Task: estimate the r2SCAN+U result for Ni12Rh2O15 (nickel rhodium oxide) [C2/m].
Answer: net spin moment 0.00 Bohr magnetons per atom

When Na3InSb2 (P21/c) is measured, the volume is 28.38 Å³/atom (diffraction).
Task: estimate the r2SCAN+rVV10 result for Na3InSb2 (sodium indium antimonide) [Ibam].
Answer: volume per atom 29.4 Å3/atom